DFT results

With optB88-vdW, we obtain for a (11-20)-oriented trigonal ordered In0.5Ga0.5As surface (space group #156) (4.2 Å slab) a calculated band gap of 1.8 eV. When In0.5Ga0.5As (alloy, F-43m) is measured, the band gap is 0.72 eV (polycrystal, 300 K, direct, n = 5e16 to 2.5e18 cm-3, photoconductivity).
Calculations on an ultrathin sheet of orthorhombic GeS (space group #62) (4L) with vdW-DF yield an E_vac − E_VBM of 5.1 eV. As measured, GeS (orthorhombic (GeS-type, Pnma)) has an ionisation energy of 5.7 eV (photoemission).
Calculations on a neutral vacant Sb site in trigonal InAlPSb (space group #156) (supercell size: 36 atoms, reference: pure elements) with LAK (remark: doubtful: it includes the strain energy of another functional's geometry) yield an E_form of 3.4 eV.
Calculations on neutral Ag on the Zr site in rhombohedral ZrAg (space group #166) (zirconium-rich, 32 atoms/cell) with r2SCAN yield an E_form of -0.4 eV.
With GFN1-xTB (tight binding), we obtain for cubic ordered Si0.125Ge0.875 (space group #215) a V/N of 24 Å3/atom.
Calculations on pyrophanite (MnTiO3) (space group #148) with revTPSS yield a highest spin magnetic moment among all atomic sites of 4.297 μB. As measured, it has an ordered moment of 4.6 μB (for Mn, neutron diffraction).
With PW91, we obtain for the (111) surface of La3Ga (space group Pm-3m) (14.3 Å film) a WF of 3.0 eV.
With PBE, we obtain for a Co atom occupying a vanadium lattice site in hexagonal VMoN2 (space group #194) (1/8 substitution) a lattice parameter along the a axis of 2.799 Å, a unit-cell parameter c of 11.02 Å, a ⟨d_NN⟩ (dopant site, 6-fold coordination) of 2.121 Å and an atomic volume change ΔΩ/Ω_0 of 0.271 %.
With SCAN, we obtain for a Si atom occupying a C lattice site in trigonal TaWC (space group #156) (1/9 substitution) (remark: doubtful: it includes the strain energy of another functional's geometry) a ΔE_sub of 3.5 eV.
Calculations on a S atom occupying a N lattice site (site 5 of 8) in monoclinic GeSi2N4 (space group #6) (1/16 substitution) with PBEsol yield a total magnetic moment per cell of 1 μB and a highest spin magnetic moment among all atomic sites of 0.136 μB.
With PBE, we obtain for a (110)-oriented monoclinic TaV4 surface (space group #12) (12.2 Å slab) a WF of 4.2 eV.
Calculations on a (110)-oriented face-centered cubic Ti surface (7.2 Å slab) with PBEsol yield a DOS near E_F (about ±0.2 eV) of 1.638 states/eV per atom.
Calculations on a (11-20)-oriented rhombohedral ordered Ga0.5Al1.5O3 surface (space group #148) (9.8 Å slab) with r2SCAN yield an electron affinity (EA) of 3.9 eV.
Calculations on diamond-cubic Ge (space group Fd-3m) with r2SCAN yield a G_H of 55.06 GPa, a Hill Young's modulus E_H of 131.3 GPa, an elastic stiffness c11 of 125.7 GPa, an elastic stiffness c12 of 43.92 GPa, an elastic stiffness c44 of 67.23 GPa and a ν_H of 0.193. Experimentally, it has a shear modulus of 56.46 GPa, a Young's modulus of 131.6 GPa (isotropic aggregate from single-crystal elastic constants), a C11 of 128.4 GPa (single crystal, 298 K, adiabatic), a C12 of 48.23 GPa (single crystal, 298 K), a C44 of 66.66 GPa (single crystal, 298 K) and a Poisson's ratio of 0.278 (diamond cubic, 125 to 375 K).
With PBE, we obtain for a neutral Cs vacancy (next to 1 Br, 6 Cs and 3 P) in Cs4PBr (space group R-3m) (24-atom cell) a DOS near E_F (about ±0.4 eV) of 0.363 states/eV per atom.
With AM05, we obtain for a neutral O vacancy (site 2 of 8) in CdZnAl4O8 (space group Cm) (28-atom cell) a calculated maximum gap around the Fermi energy of 1.026 eV and a calculated HOMO-LUMO energy gap ΔE_HL of 0.703 eV.
Calculations on a (010)-oriented orthorhombic NiGe surface (space group #62) (6.9 Å slab) with LDA yield a DOS near E_F (about ±0.4 eV) of 0.505 states/eV per atom.
With r²SCAN+rVV10, we obtain for a sheet of BiInSb2Te6 (space group Cm) (1 layer) (remark: doubtful) an E_vac − E_VBM of 5.1 eV.
With PBE, we obtain for monoclinic TiAl2 (space group #11) a calculated band gap of 0.0 eV.
With PBE, we obtain for tetragonal YInV2O8 (space group #82) a directional harmonic mean hole mass ⟨1/m_h*⟩⁻¹ of 2.317 m_0.
Calculations on orthorhombic Sn2SiGeO8 (space group #71) with PBEsol+D3(BJ) yield a directional harmonic mean hole mass ⟨1/m_h*⟩⁻¹ of 1.335 m_0 and an energy relative to the composition-weighted average of SnGeO4 and SnSiO4 in their Cmmm forms of 3.819 meV per atom.
With MACE-MPA-0 (machine-learned potential), we obtain for Si5CGe4 (space group R3m) a G_H of 37.70 GPa, a Hill Young's modulus E_H of 97.57 GPa, an elastic stiffness c11 of 133.7 GPa, an elastic stiffness c12 of 57.73 GPa, an elastic stiffness c13 of 45.16 GPa and an elastic stiffness c33 of 147.8 GPa.
Calculations on tetragonal BiAsF10 (space group #83) with r2SCAN (remark: doubtful: it includes the strain energy of another functional's geometry) yield a heat of formation of -2.0 eV/atom.
With HSE06@PBE, we obtain for the (110) face of sylvite (KCl) (13.3 Å slab) a calculated minimum direct band gap of 5.637 eV. When bulk KCl (rocksalt, Fm-3m) is measured, the band gap is 8.4 eV.
Calculations on cubic Cr3CuC (space group #221) with MACE-MPA-0 (machine-learned potential) yield a V/N of 11 Å3/atom.
With PBE, we obtain for orthorhombic Ti2TaNbO8 (space group #71) a magnetic moment per atom of 0.1 Bohr magnetons per atom.
With r2SCAN, we obtain for a neutral O vacancy (site 1 of 4) in Cd2MoWO8 (space group P2) (24-atom cell, from the pure elements) an E_form of 4.3 eV.
With PBEsol, we obtain for a neutral native Al interstitial in orthorhombic ordered AlP0.25As0.75 (space group #38) (supercell size: 64 atoms, reference: pure elements) an E_form of 2.9 eV.
Calculations on the (111) surface of L12 ZnPt3 (space group Pm-3m) (4.5 Å film) with RPBE (remark: doubtful: it includes the strain energy of another functional's geometry) yield a surface energy γ of 1.2 J/m².
With HSE06@PBE, we obtain for a (001)-oriented cubic SnS2 surface (space group #227) (10.5 Å slab) an E_vac − E_VBM of 6.6 eV. Experimentally, SnS2 (2H polytype, hexagonal layered, P-3m1) has an ionisation energy of 6.44 eV (single crystal, (001) face, 300 K, XPS valence band and secondary electron cut-off).
Calculations on a S atom occupying a Br lattice site (site 2 of 2) in cubic Ba4GeBr4 (space group #215) (25% S substitution) with r2SCAN yield a total magnetic moment per cell of 1 μB and a highest spin magnetic moment among all atomic sites of 0.283 μB.
With r²SCAN+rVV10, we obtain for a Fe atom occupying a Ni lattice site (next to 1 Ge, 6 Ni and 6 Si) in rhombohedral ordered NiGe0.25Si0.75 (space group #146) (1/16 substitution) (remark: doubtful: the average over energy may be far from the value at the Fermi level itself, and can even change the other way) a DOS near E_F (about ±0.4 eV) of 0.378 states/eV per atom.